DFT results

MACE-MPA-0 (machine-learned potential) gives orthorhombic NpSb2 (neptunium diantimonide) [Cmce, #64] a cell volume per atom of 27.3 Å^3/atom. HSE06+D3 predicts that rhombohedral InAlSe3 [R3m, #160] has a cell volume per atom of 24.9 Å^3/atom. r2SCAN predicts that rhombohedral CoGaF6 [R-3, #148] (under 7.5 GPa pressure) has a cell volume per atom of 10.3 Å^3/atom. PBEsol gives tetragonal In3Co [P42/mnm, #136] a cell volume per atom of 20.1 Å^3/atom. Measurements on it find a volume of 20.68 Å³/atom (diffraction). r2SCAN gives tetragonal Hg3Ir4Si [I4/mmm, #139] a cell volume per atom of 16.1 Å^3/atom. r2SCAN+D3(BJ)-ATM+SOC gives hexagonal Cu6TiY2 [P6/mmm, #191] a cell volume per atom of 16.2 Å^3/atom. PET-OMat-S (machine-learned potential) predicts that monoclinic Sc4PSeS2 [P2/m, #10] ((100) in-plane biaxial strain of -2%) has a cell volume per atom of 18.4 Å^3/atom. PET-MAD-S 1.6 (machine-learned potential) predicts that FrRb2TaTe4 [I-42m] (I222 order) has a cell volume per atom of 46.0 Å^3/atom. PBEsol predicts that tetragonal Cr2YSi2 [I4/mmm, #139] ((001) in-plane biaxial strain of +1%) has a cell volume per atom of 15.9 Å^3/atom. r2SCAN gives orthorhombic ordered Ba2.5Sr0.5Ti2O7 [Amm2, #38] (uniaxial strain ε = +1% along [001]) a cell volume per atom of 14.1 Å^3/atom. PBEsol predicts that tetragonal MgBr2 (magnesium dibromide) [I-42d, #122] has a cell volume per atom of 33.3 Å^3/atom. rVV10 gives CBrN [I4mm] (at 4 GPa) a cell volume per atom of 19.6 Å^3/atom. PBEsol gives tetragonal NbAsO5 (niobyl arsenate) [P4/nmm, #129] a cell volume per atom of 13.0 Å^3/atom. LDA predicts that trigonal CuNiCo [P3m1, #156] (under 8 GPa pressure) has a cell volume per atom of 10.0 Å^3/atom. SG4 gives Sc4Pt3Zn [P4/mmm] a cell volume per atom of 17.5 Å^3/atom. SevenNet-l3i5 (machine-learned potential) predicts that orthorhombic Hf3PAs [Cmcm, #63] (remark: doubtful: it relaxed to a cell whose proportions differ from the given one's by over 8%) has a cell volume per atom of 19.7 Å^3/atom. mBEEF gives orthorhombic WNb [Cmmm, #65] a cell volume per atom of 16.3 Å^3/atom. rev-vdW-DF2 gives triclinic FeAuFBr3 [P1, #1] a cell volume per atom of 27.3 Å^3/atom. BLYP gives L21 AlRu2Nb a cell volume per atom of 15.4 Å^3/atom. In experiments on it, the volume is 14.43 Å³/atom (diffraction). HSE06 gives Ni6Pd2Sn3Sb [Pmm2] a cell volume per atom of 16.0 Å^3/atom. rVV10 predicts that trigonal Pt2SnS3Se3 [P3m1, #156] has a cell volume per atom of 21.9 Å^3/atom. r2SCAN predicts that orthorhombic HfGe2SiO8 [Pmmn, #59] has a cell volume per atom of 9.7 Å^3/atom. PBEsol predicts that triclinic Rb4SiO4 (rubidium orthosilicate) [P-1, #2] (uniaxial strain ε = -2% along [100]) has a cell volume per atom of 19.7 Å^3/atom. PBEsol predicts that ZrTi2VC4 [C2/m] (-2.4% biaxial strain in the (001) plane) has a cell volume per atom of 10.0 Å^3/atom.